Calculations on AsCs2GeSb [C2/m] with r2SCAN+rVV10 yield a volume of 39 Å3/atom. With r2SCAN+rVV10, we obtain for As2BaLi2Zn [P2_1/c] a volume of 21 Å3/atom. With DFT (r2SCAN), we obtain for Li2CeMoN4 [I-42m] a volume of 12 Å3/atom. Calculations on Br2RhSc2 [P-3m1] with r2SCAN+rVV10 yield a volume of 23 Å3/atom. With r2SCAN+rVV10, we obtain for ScI3 (scandium iodide) [P6_3/mmc] a volume of 45 Å3/atom. Calculations on GaGeSbTe4 [I-4] with r2SCAN+rVV10 yield a volume of 32 Å3/atom. With DFT (r2SCAN), we obtain for PPt3Si5 [Imm2] a volume of 16 Å3/atom. Experiment gives ClCuHgSe (Pbam) a volume of 23.54 Å³/atom (diffraction). Calculations on ClCuHgSe [Pmc2_1] with r2SCAN+D4 yield a volume of 24 Å3/atom.